formula	space group	case	method	remark	result	expt.
InNTi2	R-3m, No. 166	-	DFT-r2SCAN	doubtful: two programs disagree under PBEsol	ħω_p,ab 3.241 eV; orientationally averaged ρλ figure of merit 16.49 10⁻¹⁶ Ω m²; ρλ figure of merit for basal-plane transport 18.46 10⁻¹⁶ Ω m²	-
GeHf	P6_3/mmc, No. 194	-	DFT-PBEsol	doubtful	ħω_p,ab 2.408 eV	-
WC-type niobium nitride	P-6m2, No. 187	-	DFT (LDA)	doubtful	ħω_p,ab 1.900 eV	NbN (Fm-3m): plasma energy 7.17 eV (film, 295 K, Drude-Lorentz fit to published optical spectra)
PtRhTiZn	I-4m2, No. 119	in the unit cell of TiPtNiZn	DFT-PBEsol	doubtful	ħω_p,ab 4.130 eV	-
NiSi4Ta	R-3m, No. 166	-	DFT-r2SCAN	doubtful	ħω_p,ab 4.577 eV; Drude plasma frequency for light polarized along c 5.368 eV; out-of-plane (c-axis) ρλ product 10.96 10⁻¹⁶ Ω m²	-
HfRhPtGa	I-4m2	-	DFT-r2SCAN	doubtful	ħω_p,ab 1.932 eV; ρλ figure of merit for basal-plane transport 70.59 10⁻¹⁶ Ω m²	-